Computed values

| Crystal | Space group | Case | Theory | Remark | Result | expt. |
|---|---|---|---|---|---|---|
| Sr$_2$TiRuO$_6$ | No. 123 | under biaxial strain of +1.2% in the (100) plane | r2SCAN meta-GGA | - | magnetic moment 0.20 μ_B/atom | - |
| ScCu2InO4 | P2/m | - | SevenNet-0 (machine-learned potential) | - | K$_0$ 130 GPa | - |
| AlBNSb | No. 187 | - | PET-MAD-S 1.6+D3(BJ) (machine-learned potential) | without LO-TO splitting | top zone-centre optical mode 952 1/cm | - |
| cubic tungsten trioxide | - | under biaxial strain of +1.5% in the (110) plane | DFT (PBE) | - | volume 14.4 Å³/atom | unstrained WO3 (P21/c): volume 13.24 Å³/atom (diffraction) |
| h-magnesium oxide | No. 194 | - | GW (G0W0@PBE) | - | calculated band gap 5.48 eV | MgO (Fm-3m): band gap 7.83 eV |
| Ge$_2$N$_2$O | No. 36 | under biaxial strain of +0.5% in the (001) plane | DFT (PBEsol) | - | unit cell dimension a 9.392 Å; b lattice parameter 5.814 Å; c-axis length 5.124 Å; ρ$_{calc}$ 4.493 g/cm³; average distance from each atom to its closest neighbor 1.793 Å; minimum distance from O to its nearest neighbors 1.770 Å | Ge2N2O (Cmc21): a = 9.312, b = 5.755, c = 5.105 Å (diffraction, on the paper's own axes) |
| Al$_2$SeS | - | nanosheet | optB88-vdW | - | ionization potential 6.15 eV | - |
| ErScC$_4$ | No. 47 | - | DFT (PBEsol) | - | magnetic moment 0.40 μ_B/atom | - |
| SnGeO2 | Cmc21 | - | rev-vdW-DF2 | - | volume 16.5 Å³/atom | - |
| cobalt tantalate | No. 12 | under biaxial strain of -1.6% in the (001) plane | DFT (PBEsol) | - | magnetic moment 0.33 μ_B/atom | - |
| Cu$_2$As$_2$S$_3$TeSe$_2$ | No. 8 | - | PBE+rVV10L | doubtful: it includes the strain energy of another functional's geometry | E$_{form}$ -0.01 eV/atom | - |
| Ti7TaSiC3 | Cm | +4.5% shear strain between [001] and [010] | RPBE | - | density of electronic states g(E) within roughly 0.4 eV on either side of the Fermi level 0.714 states/eV per atom | - |
| C40 TaSi2 | P6422 | - | DFT (PBEsol) | - | volume 14.3 Å³/atom | volume 14.47 Å³/atom (diffraction) |
| wurtzite cadmium sulfide | - | under biaxial strain of -1% in the (0001) plane | DFT (PBEsol) | doubtful | ε$_∞$ (isotropic average) 6.278; long-wavelength index of refraction (isotropic average) 2.506 | unstrained CdS (P63mc): electronic permittivity 5.23; unstrained CdS (greenockite, P63mc): refractive index 2.506 (at 589 nm, anisotropic crystal) |
| Au$_5$Cu$_3$Sn$_8$ | No. 12 | under biaxial strain of +0.75% in the (001) plane | r2SCAN meta-GGA | - | d$_{max}$ from Cu to its first coordination shell 2.796 Å; lattice strain Δd/d$_0$ of the (001) planes -0.807 % | - |
| wurtzite GaP | P63mc | - | GW (G0W0@PBE) | - | calculated minimum direct energy gap 2.015 eV | GaP (P63mc): band gap 2.19 eV (nanostructure, film, 10 K, photoluminescence excitation) |